Simulation summary

compound  space group  case  theory  result  expt.
orthorhombic SrLaAu₃  No. 63  -  DFT (PBEsol)  modulus of elasticity in shear 20 GPa; modulus of elasticity in tension 55 GPa  -
orthorhombic Fe₃Al₂Ge₄  No. 63  -  DFT (PBEsol)  net magnetic moment μ 0.00 μ_B/atom  -
stannite Cu2CdSiTe4  I-42m  -  HSE06 hybrid DFT  computed band-gap energy 1.30 eV  -
monoclinic MgPdAu₄  No. 12  -  r2SCAN meta-GGA  modulus of elasticity in shear 33 GPa; modulus of elasticity in tension 93 GPa  -
orthorhombic SrTeO₄  No. 60  -  r2SCAN meta-GGA  mean atomic volume 15.4 Å3/atom  volume 15.40 Å³/atom (295 K, diffraction)
monoclinic Li₄Mn₃O₈  No. 12  -  r2SCAN+U  computed band-gap energy 1.61 eV  -
Mn5Ga8  R3m  -  r2SCAN meta-GGA  computed band-gap energy 0.00 eV  -
monoclinic Rb₂Ge₂Se₅  No. 15  start: r²SCAN  G0W0 from r2SCAN  smallest direct quasiparticle gap from G0W0 on top of r2SCAN 3.26 eV; energy of the minimum direct gap above Eg in r²SCAN-based G₀W₀ 0.01 eV  -
CoGeO3  C2/c  (110) surface  r2SCAN meta-GGA  γ_surf 0.86 J m-2  -
orthorhombic V₃Mo₂B₆  No. 65  -  r2SCAN meta-GGA  enthalpy of formation -0.75 eV/atom  -
tetragonal Sc₂Mg₂Ni  No. 139  -  r2SCAN meta-GGA  calculated density 3.27 g/cm³; energy relative to competing phases -2 meV/atom; cohesive energy Ec 3.44 eV/atom; Fermi-level density of states 0.45 per eV per atom  -
monoclinic YAl₃N₄  No. 8  -  HSE06 hybrid DFT  computed band-gap energy 3.71 eV  -
triclinic AgGa₂Te₃I  No. 1  -  r2SCAN meta-GGA  bulk modulus B 24 GPa  -
delafossite AgAlO2  R-3m  -  r2SCAN meta-GGA  computed band-gap energy 1.87 eV  optical gap 3.6 eV (powder, diffuse reflectance)
Y3CoO6  Cmc21  -  HSE06 hybrid DFT  enthalpy of formation -3.11 eV/atom  -
orthorhombic NaCu₂NbS₄  No. 40  -  r2SCANh  enthalpy of formation -0.93 eV/atom  -
orthorhombic CaMg₃O₄(201) slab  No. 65  -  r2SCAN meta-GGA  γ_surf 0.84 J m-2  -
monoclinic Sr₃B₂S₆  No. 15  -  derived from diffusion Monte Carlo on cohesion (with LDA's fixed nodes) and from the RPA on formation and cohesion (on r2SCAN's orbitals)  RPA underestimation of the cohesive energy 0.22 eV/atom  -
Mg2RuH6  Fm-3m  -  r2SCAN meta-GGA  ΔE for H₂ release 0.85 eV per molecule; mass of H₂ liberated in step 1 per unit mass of starting material 1.29 %  -
cubic Ti₃Os  No. 225  -  r2SCAN meta-GGA  maximum magnetic moment on an individual atom 1.21 μ_B; Js 0.51 T; absolute value of the spin polarization at EF 8 %; energy of the lowest non-ferromagnetic order relative to the ferromagnetic state 82 meV per magnetic atom  -
mullite-type Bi₂Fe₂Al₂O₉  -  -  r2SCAN+U  computed minimum direct energy gap 2.73 eV  -
Cu2CdSiTe2S2  C2  -  HSE06 hybrid DFT  computed minimum direct energy gap 1.66 eV; computed E_gap with SO coupling 1.59 eV  -
rhombohedral Li₂HfWO₆  No. 146  -  r2SCAN meta-GGA  calculated density 7.39 g/cm³; energy relative to competing phases 41 meV/atom; cohesive energy Ec 6.25 eV/atom  -
tetragonal Al₂SbP(110) slab  No. 122  -  r2SCAN+rVV10  ionization potential 5.50 eV  -
monoclinic AgMgGaSe₃  No. 8  -  r2SCAN+rVV10  net magnetic moment μ 0.00 μ_B/atom  -
orthorhombic Ca₃Sn  No. 62  -  r2SCAN meta-GGA  calculated density 3.12 g/cm³; energy relative to competing phases 48 meV/atom; cohesive energy Ec 2.90 eV/atom; Fermi-level density of states 0.06 per eV per atom  -
orthorhombic Fe₅Co  No. 65  -  r2SCAN meta-GGA  calculated density 8.10 g/cm³; energy relative to competing phases 5 meV/atom; cohesive energy Ec 4.76 eV/atom; Fermi-level density of states 0.54 per eV per atom  -
orthorhombic P₄Se₅(201) slab  No. 33  -  r2SCAN+D4  γ_surf 0.11 J m-2  -
Ba4GdCu3O9  Pm-3n  (211) surface  r2SCAN meta-GGA  γ_surf 1.09 J m-2  -
monoclinic PbB₂Se₄  No. 14  -  HSE06+D3  computed band-gap energy 1.99 eV  -
palmierite-type Ba₃(PO₄)₂  -  -  r2SCAN meta-GGA  bulk modulus B 80 GPa  -
monoclinic Sc₅O₆(111̄) slab  No. 12  -  r2SCAN meta-GGA  E_vac − EF 2.96 eV  -